First-principles data

compound & symmetry & system & method & mean atomic volume [Å^3/atom] & expt. \\
\hline
B$_{2}$Cr$_{3}$Os$_{5}$ & P4/mbm & - & PBE & 12.4 & - \\
CO2 & P42/mnm & at 9 GPa & PBEsol & 7.6 & CO2 (Pa-3) at ambient pressure: volume = 14.82 Å³/atom (150 K, diffraction) \\
trigonal selenium & - & +0.5% biaxial strain in the (0001) plane & r²SCAN+rVV10 & 27.0 & unstrained Se (P3121): volume = 26.10 Å³/atom (diffraction) \\
MnP-type NiSi & Pnma & -2% uniaxial strain along [001] & PBE & 12.1 & unstrained NiSi (Pnma): volume = 12.10 Å³/atom (diffraction) \\
HfZr2TiO8 & Cmm2 & -3% biaxial strain in the (001) plane & PBEsol & 11.6 & - \\
Pb$_{4}$Pt & Ccce & - & PBEsol & 26.9 & Pb4Pt (P4/nbm): volume = 26.55 Å³/atom (diffraction) \\
Ga$_{2}$InSb$_{3}$ & P3m1 & at 1.5 GPa & PBE & 31.6 & - \\
ordered Mg$_{0.25}$Zn$_{0.75}$S & I$\bar{4}$2m & - & PBEsol & 20.0 & - \\